Task: estimate the r2SCAN+D3(BJ)-ATM result for TaSn2SSe5 in Cm.
Answer: volume per atom 25 Å³/atom

Task: estimate the MACE-MPA-0 (machine-learned potential) result for SrPtO3 in Cmcm.
Answer: volume per atom 13 Å³/atom

Q: What does GGA-PBEsol give for Mg4In3Cd in P4/mmm?
A: The volume per atom is 22 Å³/atom.

Task: estimate the MACE-MPA-0 (machine-learned potential) result for ilmenite CoTiO3.
Answer: volume per atom 11 Å³/atom
In experiments on it, the volume is 10.27 Å³/atom (diffraction).

Task: estimate the PET-OMat-S (machine-learned potential) result for NbPtSi in Pnma.
Answer: volume per atom 15 Å³/atom
In experiments on NbPtSi (Pnma), the volume is 15.00 Å³/atom (diffraction).

Task: estimate the r²SCAN result for Fe2Ni3 in C2/m.
Answer: volume per atom 11 Å³/atom

Task: estimate the GGA-PBEsol result for Sn5S6 in C2/m.
Answer: volume per atom 25 Å³/atom

Q: What does HISS give for WMoRu5Ag in Amm2?
A: The volume per atom is 14 Å³/atom.

Q: What does r²SCAN give for TaVCrC2 in R3m?
A: The volume per atom is 11 Å³/atom.

Q: What does MACE-MPA-0 (machine-learned potential) give for Fe4Pt4Ni in I4/mmm?
A: The volume per atom is 14 Å³/atom.

Q: What does HSE12s give for BaAg2Ga3 in P6/mmm?
A: The volume per atom is 22 Å³/atom.

Q: What does r²SCAN give for CuCd2InS4 in Fmm2?
A: The volume per atom is 23 Å³/atom.